Calculated properties

With r2SCAN+rVV10, we obtain for tetragonal SnGeO<sub>2</sub> (P4/nmm) (biaxially strained by -1.5% in the (001) plane) (remark: without LO-TO splitting) a top zone-centre optical mode of 571 cm⁻¹. With PET-OMat-S (machine-learned potential), we obtain for orthorhombic In<sub>3</sub>AsSb<sub>2</sub> (Imm2) (under an applied pressure of 2 GPa) (remark: without LO-TO splitting) a top zone-centre optical mode of 209 cm⁻¹. With GGA-PBEsol, we obtain for tetrataenite (FeNi) (relaxed from Cmmm) a magnetization M of 1.6 μB/atom. In experiments on Fe0.5Ni0.5 (alloy, Fm-3m), the saturation moment per atom is 1.56 μB (single crystal, 300 K, disordered, volume magnetization). With PET-OMat-S (machine-learned potential), we obtain for monoclinic GeSiO<sub>4</sub> (P2<sub>1</sub>) (remark: without LO-TO splitting) a top zone-centre optical mode of 1135 cm⁻¹. Calculations on VTaSe4 (P-6m2) (-0.8% biaxial strain in the (0001) plane) with PBE+rVV10L yield a magnetization M of 0.1 μB/atom. With LDA, we obtain for hexagonal Al<sub>2</sub>SeS (P-6m2) a formation energy of -0.8 eV/atom. Calculations on tetragonal RuHfSr<sub>2</sub>O<sub>6</sub> (I4/m) with MACE-MPA-0 (machine-learned potential) yield a minimum optical phonon frequency ω<sub>min</sub> at the Γ point (imaginary modes negative) of -35.95 cm⁻¹. With SevenNet-l3i5 (machine-learned potential), we obtain for Hf3TiN4 (Pm-3m) (+1.5% uniaxial strain along [111]) a strain energy per atom of 2.069 meV/atom and a tension-positive uniaxial stress of 3.960 GPa. With r²SCAN, we obtain for monoclinic In<sub>4</sub>TeSe<sub>2</sub>S (Cm) a d<sub>min</sub>(S–first shell) of 2.499 angstrom and a longest center-to-vertex distance in the S coordination polyhedron of 2.499 angstrom. With LDA, we obtain for TlInN2 (Cm) (+3% shear strain between [001] and [010]) a strain energy per atom of 2.053 meV/atom and a shear component of the stress tensor of 1.362 GPa. With LDA, we obtain for inverse spinel dicadmium stannate (Imma) (remark: doubtful: it includes the strain energy of another functional's geometry) a formation energy of -1.5 eV/atom. With GGA-PBEsol, we obtain for ZrTiN2 (P4/mmm) an atomic volume of 11 Å³/atom. Calculations on tetragonal magnesium metagermanate (MgGeO<sub>3</sub>) (I4/mcm) (under an applied pressure of 10 GPa) with HSE06@PBE yield a theoretical smallest valence-to-conduction band gap at the same k-point of 4.457 eV. As measured, MgGeO3 (Pbca) at ambient pressure has an optical gap of 5.68 eV (polycrystal, 295 K, diffuse reflectance). With MACE-MPA-0 (machine-learned potential), we obtain for cubic Ti<sub>2</sub>CrMn (Fm-3m) a minimum optical phonon frequency ω<sub>min</sub> at the Γ point (imaginary modes negative) of 198.2 cm⁻¹. Calculations on monoclinic hafnium(IV) chloride (HfCl<sub>4</sub>) (P2/c) (+1% [100] uniaxial strain) with PBE+D3(BJ) yield a strain energy per atom of 0.017 meV/atom and a tension-positive uniaxial stress of 0.117 GPa. Calculations on monoclinic ZnNiSSe (Cm) with GGA-PBEsol (remark: doubtful: it includes the strain energy of another functional's geometry) yield a formation energy of -0.4 eV/atom.